| Compound | Symmetry | Theory | Remark | Calculated VBM–CBM gap [eV] | experiment |
|---|---|---|---|---|---|
| monoclinic Zr₃TiO₈ | P2₁/c | HSE06 | - | 4.26 | - |
| rhombohedral (NF₃)(CF₄) | R3m | HSE06+D3 | - | 9.29 | - |
| rock-salt CaTe | Fm-3m | HSE06 | - | 2.34 | optical gap 4.1 eV |
| tetragonal CdIn₂PbP₄ | I4̄ | r²SCAN+rVV10 | - | 0.17 | - |
| rhombohedral platinum(II) iodide | R3̄ | HSE06+D3 | - | 1.66 | - |
| half-Heusler LuPtSb | F-43m | HSE06 | - | 0.53 | - |
| monoclinic K₁₂Pr₁₀Se₃S₂₀ | P2 | HSE06 | 4f levels left out | 1.64 | - |
| cubic Na₄Al₄Ge₁₂Si₇ | P4̄3n | r2SCAN | - | 0.46 | - |
| Cu2Al2Te3Se | C2 | DD-r²SCANH with spin-orbit coupling | - | 2.04 | - |
| trigonal Mg₂Sb₃(BF₄)₄F₉ | P3 | DD-r²SCANH with spin-orbit coupling | - | 8.87 | - |
| orthorhombic carbon | Immm | an optimally tuned hybrid | - | 1.78 | C (diamond, Fd-3m): band gap 5.4 eV (0 K) |
| hexagonal Mg₂W₃O₈ | P6₃mc | DD-r²SCANH with spin-orbit coupling | - | 3.52 | - |
| monoclinic Pb₃NiNb₃SbO₁₃ | Cc | r2SCAN | - | 1.07 | - |
| monoclinic ScAsS₃ | P2₁/m | HSE06 | - | 1.44 | - |
| trigonal TiSi₁₅C₁₆ | P3m1 | HSE06 | - | 3.19 | - |
| monoclinic CrTiVO₆ | Pc | r²SCAN+U | - | 1.44 | - |
| triclinic MgCdZn₂Si₃As₆S | P1 | r²SCANh | - | 2.32 | - |
| WMoO4 | I41md | r²SCAN+U | - | 0.26 | - |
| PbGeTe2 | Pm | r²SCAN+rVV10 | - | 0.76 | - |
| orthorhombic calcium tellurate | Pbcn | HSE06 | - | 4.35 | - |
| half-Heusler FeZrTe | - | HSE06 | - | 1.78 | - |
| monoclinic Se₁₁S | C2 | HSE06 | - | 1.68 | - |
| trigonal Y₃Ge₂C₁₂ | P3̄m1 | rev-vdW-DF2 | - | 0.00 | - |
| tetragonal AgBe₂InTe₄ | I4̄2m | HSE06 | - | 1.68 | - |